First-principles data

compound	space group	case	theory	remark	result	experiment
As2GaAlN4	P3m1	on the lattice of In2GaAlN4	DFT (PBEsol)	-	density of electronic states g(E) within roughly 0.2 eV on either side of the Fermi level 0.258 states/eV per atom	-
alpha-MnS	-	-	DFT (r2SCAN)	not the ground state	density of electronic states g(E) within roughly 0.2 eV on either side of the Fermi level 0.109 states/eV per atom; spin polarisation of the electronic states near the Fermi level 26.62 %; largest local magnetic moment (spin contribution) 4.498 Bohr magnetons	ordered moment 5 μB (α, for Mn, 4.2 K)
hexagonal Lu3Sc5Se	P-62m	using the Lu3Sc5Te cell parameters	r2SCAN+SOC	-	density of electronic states g(E) within roughly 0.2 eV on either side of the Fermi level 1.097 states/eV per atom	-
orthorhombic ordered Sn0.5Si1.5GeC	Pmm2	+2% (001) biaxial strain	GFN1-xTB (tight binding)	doubtful: it relaxed to a cell whose proportions differ from the given one's by over 8%	density of electronic states g(E) within roughly 0.2 eV on either side of the Fermi level 0.198 states/eV per atom; strain energy 6.663 meV per atom; mean in-plane stress (negative in compression) 3.207 GPa	-
trigonal HfZr2N3	P-3m1	-	DFT (PBE)	-	density of electronic states g(E) within roughly 0.2 eV on either side of the Fermi level 0.318 states/eV per atom	-
rhombohedral CeB3C3	R3m	-3% (0001) biaxial strain	DFT (PBEsol)	doubtful	density of electronic states g(E) within roughly 0.2 eV on either side of the Fermi level 0.458 states/eV per atom	-
TlAgSe	P4/mmm	at 15 GPa	DFT (r2SCAN)	-	density of electronic states g(E) within roughly 0.2 eV on either side of the Fermi level 0.328 states/eV per atom	-
SbTaSe4	-	sheet	PBE+rVV10L	-	density of electronic states g(E) within roughly 0.2 eV on either side of the Fermi level 0.181 states/eV per atom	-
monoclinic ordered Mo0.5W0.5Ge	P2_1	-	DFT (PBEsol)	-	density of electronic states g(E) within roughly 0.2 eV on either side of the Fermi level 0.665 states/eV per atom	-
fcc Pt	-	-	DFT (PBEsol)	-	density of electronic states g(E) within roughly 0.2 eV on either side of the Fermi level 1.787 states/eV per atom; avg. Fermi velocity v_F 4.305 10⁵ m/s; G_VRH 67.86 GPa; Hill Young's modulus E_H 188.8 GPa; elastic tensor component C11 359.9 GPa; elastic tensor component C12 254.8 GPa	shear modulus 63.7 GPa (single crystal, 300 K, inelastic X-ray scattering), Young's modulus 170 GPa (fcc, 293 K), C11 347 GPa (fcc), C12 251 GPa (cubic, single crystal, 298 K)
monoclinic AgCu3Ni2Sn2	Pm	+2% (001) biaxial strain	DFT (PBEsol)	-	density of electronic states g(E) within roughly 0.2 eV on either side of the Fermi level 0.451 states/eV per atom; strain energy 7.064 meV per atom; mean in-plane stress (negative in compression) 3.919 GPa	-
TiNbAl6	C2/m	-1% biaxial strain in the (100) plane	rev-vdW-DF2	-	density of electronic states g(E) within roughly 0.2 eV on either side of the Fermi level 0.313 states/eV per atom; strain energy 2.819 meV per atom; mean in-plane stress (negative in compression) -3.041 GPa	-